Simulation summary

We ran GGA-PBE on Cu$_3$Zn$_2$O$_5$ in R$\bar{3}$m and found that its electronic DOS in a window of about ±0.2 eV centered on the Fermi energy is 0.599 states/eV per atom, its spin polarisation in the vicinity of the Fermi level is -46.32 % and its largest local spin magnetic moment μ$_{spin}$ is 0.548 μB.
When La$_2$MnAlO$_6$ in P4/mmm (at 8 GPa) is calculated with GGA-PBEsol, the electronic DOS in a window of about ±0.2 eV centered on the Fermi energy is 0.246 states/eV per atom and the largest local spin magnetic moment μ$_{spin}$ is 2.908 μB.
We ran revPBE on Ni$_2$GeSi in Pmc2$_1$ (ε$_{biax}$ = +3% in the (010) plane) and found that its electronic DOS in a window of about ±0.2 eV centered on the Fermi energy is 0.258 states/eV per atom.
When SnOS in P3m1 (cell parameters taken from PtOS) is calculated with rev-vdW-DF2 (remark: doubtful), the electronic DOS in a window of about ±0.2 eV centered on the Fermi energy is 0.016 states/eV per atom.
When NiAu in C2/m is calculated with GGA-PBEsol, the electronic DOS in a window of about ±0.2 eV centered on the Fermi energy is 1.197 states/eV per atom, the spin polarisation in the vicinity of the Fermi level is -57.33 % and the largest local spin magnetic moment μ$_{spin}$ is 0.340 μB.
We ran GGA-PBEsol on RuNiSi$_4$ in P4/mmm (ε$_{biax}$ = +3% in the (110) plane) and found that its electronic DOS in a window of about ±0.2 eV centered on the Fermi energy is 0.356 states/eV per atom.
In the lab, unstrained Co (P63/mmc) shows an ordered moment of 1.71 μB (powder, for Co). When hcp Co (biaxially strained by +3.6% in the (0001) plane, cell otherwise fixed) is calculated with DFT-LDA, the electronic DOS in a window of about ±0.2 eV centered on the Fermi energy is 0.922 states/eV per atom, the spin polarisation in the vicinity of the Fermi level is -59.69 % and the largest local spin magnetic moment μ$_{spin}$ is 1.631 μB.
When Sr$_2$HfLaO$_6$ in Fm$\bar{3}$m is calculated with DFT-LDA, the electronic DOS in a window of about ±0.2 eV centered on the Fermi energy is 0.602 states/eV per atom.
When PtAgCu2 in R-3m is calculated with r2SCAN meta-GGA, the electronic DOS in a window of about ±0.2 eV centered on the Fermi energy is 0.351 states/eV per atom.
We ran r2SCAN+SOC on YRu$_2$P$_2$ in I4/mmm (ε_[001] = +2%, uniaxial) and found that its electronic DOS in a window of about ±0.2 eV centered on the Fermi energy is 0.346 states/eV per atom, its strain energy E$_s$ is 3.482 meV per atom and its uniaxial stress (tension positive) is 3.457 GPa.
When PdNiAu$_2$Sn$_4$ in P$\bar{3}$m1 is calculated with GGA-PBEsol, the electronic DOS in a window of about ±0.2 eV centered on the Fermi energy is 0.413 states/eV per atom.
When SnNbMoSe6 in P3m1 (at 8 GPa) is calculated with rev-vdW-DF2, the electronic DOS in a window of about ±0.2 eV centered on the Fermi energy is 0.378 states/eV per atom.